At the r²SCAN-L level, TiRhCoCu in #216 shows a magnetic moment per atom of 0.14 μ_B/atom.
According to HISS, UHg2 in #191 has a D(E) averaged from about 0.2 eV below to about 0.2 eV above EF of 0.317 states/eV per atom, a spin polarization around the Fermi energy of 5.09 % and a maximum local spin moment of 2.810 μB.
At the r2SCAN level, Zr3Bi2Sb in #63 shows an enthalpy of formation of -0.61 eV atom⁻¹.
According to r2SCAN, YAlGeO5 in #55 (sheared by +1.12% between the [100] and [001] axes) has an effective mass of electrons of 0.49 m₀.
According to HSEsol, CsCl-type rhodium aluminide (+2% biaxial (110) strain at constant perpendicular cell length) has a D(E) averaged from about 0.2 eV below to about 0.2 eV above EF of 0.187 states/eV per atom and a ⟨vF⟩ of 7.802 10⁵ m/s.
According to MACE-MPA-0 (machine-learned potential), La4IrSeS2 in #10 has an enthalpy of formation of -1.74 eV atom⁻¹.
According to PET-OMat-S (machine-learned potential), Ba2Ca2LiZn in Amm2 has an incompressibility of 14 GPa.
At the r2SCAN level, rosiaite-type lead metaantimonate shows an a-axis length of 5.318 Å, a length of lattice vector c of 5.405 Å, a density ρ of 6.857 g/cm³, an average nearest-neighbor distance ⟨dNN⟩ of 2.062 Å, a shortest center-to-vertex distance in the Pb coordination polyhedron of 2.572 Å and a distance from lead to the furthest atom in its first coordination sphere of 2.572 Å. When it is measured, a = 5.301, c = 5.379 Å (diffraction).
At the r²SCAN+D3(BJ) level, Li4H16As3PC4O12 in #1 shows an effective mass of electrons of 0.58 m₀.
According to SevenNet-0 (machine-learned potential), YZnAl4 in #216 (remark: without LO-TO splitting) has a highest optical phonon frequency at Γ of 373 cm⁻¹.
According to r2SCAN, VSiC2 in #156 ([11-20] axis strained uniaxially by +0.5%) has a mean strain normal to the load axis of -0.116 %.
At the r2SCAN level, K2AgCl in #63 (sheared by +6.75% between the [001] and [100] axes) shows a strain energy of 5.925 meV/atom and a shear stress of 0.830 GPa.
According to r2SCAN, V15Fe in Cmmm has a D(E) averaged from about 0.4 eV below to about 0.4 eV above EF of 1.393 states/eV per atom.
At the r2SCAN level, MgHg2Be2Te5 in R3m (at 4 GPa) shows a reciprocal of the direction-averaged inverse hole effective mass of 0.338 m₀.
According to PBEsol, Ir2Co3PtAl2 in #47 ((001)-plane biaxial strain: +0.5%) has a magnetic moment per atom of 0.58 μ_B/atom.
At the CHGNet 0.3.0 (machine-learned potential) level, La2Pd2Ag in #65 ((001)-plane biaxial strain: -1%) shows a strain energy of 0.994 meV/atom and an average in-plane normal stress (+ tensile, − compressive) of -0.650 GPa.